[HISS] orthorhombic AlIn4PN4 (Imm2): hole mass (harmonic mean over directions) = 0.305 m_e
[HSE06] PdAu2Zn2 (R-3m), -1.5% biaxial strain in the (0001) plane (remark: without LO-TO splitting): top optical phonon = 190 cm⁻¹
[r2SCAN] tetragonal AgCu3Cl4 (I-42m), +1.6% biaxial strain in the (001) plane: volume = 20.9 Å³ per atom
[AM05] monoclinic HgCd2ZnS3Se (Pm): energy of formation = -0.49 eV per atom
[r2SCAN] tetragonal ordered AlP0.25As0.75 (I-42m) (remark: without LO-TO splitting): top optical phonon = 409 cm⁻¹
[HSE06] trigonal Al3In3NP5 (P3m1), at 3 GPa: volume = 20.5 Å³ per atom
[PBEsol] Y4N2Br5Cl (Cm): volume = 25.0 Å³ per atom
[PBEsol] rhombohedral CrBaF6 (R-3m), +0.5% biaxial strain in the (0001) plane: volume = 13.8 Å³ per atom [observed: unstrained CrBaF6 (R-3m): volume = 13.83 Å³/atom (diffraction)]
[vdW-DF-C09] rock-salt InP, -0.5% biaxial strain in the (110) plane: volume = 20.7 Å³ per atom [observed: unstrained InP (F-43m): volume = 25.03 Å³/atom (diffraction)]
[PBEsol] orthorhombic WLuO4 (Cmmm): density = 9.411 g/cm³, mean distance to the nearest neighbour = 1.988 Å, lattice constant a = 6.723 Å, lattice constant b = 6.842 Å, lattice constant c = 3.244 Å, mean distance from the Lu site to its 6 nearest neighbours = 2.192 Å
[rVV10] alpha-CF4 (C2/c), at 4 GPa: lowest optical phonon at the zone centre (negative if imaginary) = 75.17 cm⁻¹
[mBEEF] tetragonal Cu2PdY3 (P4/mmm): density of states within about 0.2 eV of the Fermi level = 0.727 states/eV per atom